Simulation summary

DFT-r2SCAN gives Ge2Si5C5 in Cm (remark: doubtful) a lattice constant a of 19.95 Å, a lattice constant c of 6.788 Å and a longest distance from Si to its first shell of neighbours of 2.586 Å.

PBE+U predicts that MnCo3O6 in Cmmm has a lattice constant a of 6.885 Å, a lattice constant b of 9.477 Å and a lattice constant c of 2.937 Å.

DFT-PBE predicts that orthorhombic ordered Sn₀.₅Si₀.₅O₂ in Pmmm has a lattice constant a of 2.972 Å, a lattice constant b of 6.431 Å, a lattice constant c of 6.551 Å, a density of 5.591 g/cm³ and a mean distance to the nearest neighbour of 1.895 Å.

DFT (LDA) predicts that rhombohedral ordered Ge₀.₇₅Si₀.₂₅ in R3m has a lattice constant a of 3.939 Å, a lattice constant c of 19.29 Å, a density of 4.727 g/cm³ and a mean distance to the nearest neighbour of 2.399 Å.

Experimentally, SrNi2Ge2 (ThCr2Si2-type body-centered tetragonal, I4/mmm) at ambient pressure has a = 4.16, c = 10.187 Å (X-ray powder diffraction). DFT-PBE predicts that SrNi2Ge2 in I4/mmm (at 3 GPa) has a lattice constant a of 4.150 Å, a lattice constant c of 10.16 Å, a density of 6.650 g/cm³, a mean distance to the nearest neighbour of 2.545 Å, a shortest distance from Sr to its first shell of neighbours of 3.250 Å and a longest distance from Sr to its first shell of neighbours of 4.150 Å.

DFT-PBE predicts that a two-dimensional structure of ScInNb₂S₄Se₄ has a lattice constant a of 7.166 Å, a lattice constant b of 13.12 Å, a mean distance to the nearest neighbour of 2.506 Å and a height between the outermost atoms of 3.119 Å.

DFT-PBE gives orthorhombic ordered Hf₀.₂₅Zr₀.₇₅O₂ in Amm2 (-1.5% biaxial strain parallel to (001)) a lattice constant a of 3.561 Å, a lattice constant b of 7.118 Å, a lattice constant c of 10.61 Å, a density of 7.166 g/cm³, a mean distance to the nearest neighbour of 2.059 Å and a shortest distance from Hf to its first shell of neighbours of 2.049 Å.

PBE+D3(BJ) predicts that hexagonal ordered GaTe₀.₅Se₀.₅ in P6̄m2 (at a pressure of 3 GPa) has a lattice constant a of 3.865 Å, a lattice constant c of 15.43 Å, a density of 5.757 g/cm³, a mean distance to the nearest neighbour of 2.478 Å, a shortest distance from Ga to its first shell of neighbours of 2.394 Å and a longest distance from Ga to its first shell of neighbours of 2.611 Å.

In experiments on Re3B (Cmcm), a = 2.89, b = 9.313, c = 7.258 Å (diffraction, on the paper's own axes) and the density is 19.66 g/cm³ (X-ray density). DFT-PBEsol predicts that Re3B in Cmcm has a lattice constant a of 2.882 Å, a lattice constant b of 9.338 Å, a lattice constant c of 7.278 Å, a density of 19.31 g/cm³ and a mean distance to the nearest neighbour of 2.223 Å.

Experimentally, unstrained LiAlO2 (α, R-3m) has a = 2.8, c = 14.216 Å and a density of 3.401 g/cm³. DFT-PBE predicts that α-lithium aluminium oxide in R3̄m (+2% biaxial strain parallel to (0001)) has a lattice constant a of 2.882 Å, a lattice constant c of 14.27 Å, a density of 3.199 g/cm³, a mean distance to the nearest neighbour of 2.000 Å, a shortest distance from Al to its first shell of neighbours of 1.950 Å and a longest distance from Al to its first shell of neighbours of 1.950 Å.

DFT-PBE predicts that monoclinic Al₂B₃N₅ in Cm (-4.5% biaxial strain parallel to (001)) has a lattice constant a of 5.520 Å, a lattice constant b of 2.551 Å, a lattice constant c of 11.75 Å, a density of 3.142 g/cm³, a mean distance to the nearest neighbour of 1.534 Å and a shortest distance from N to its first shell of neighbours of 1.450 Å.

Measurements on InSe (R3m) find a = 4.001 Å (γ, single crystal) and a density of 5.53 g/cm³ (rhombohedral). PBE+D3(BJ) predicts that rhombohedral indium(II) selenide in R3m has a lattice constant a of 4.025 Å, a lattice constant c of 24.83 Å, a density of 5.543 g/cm³ and a mean distance to the nearest neighbour of 2.655 Å.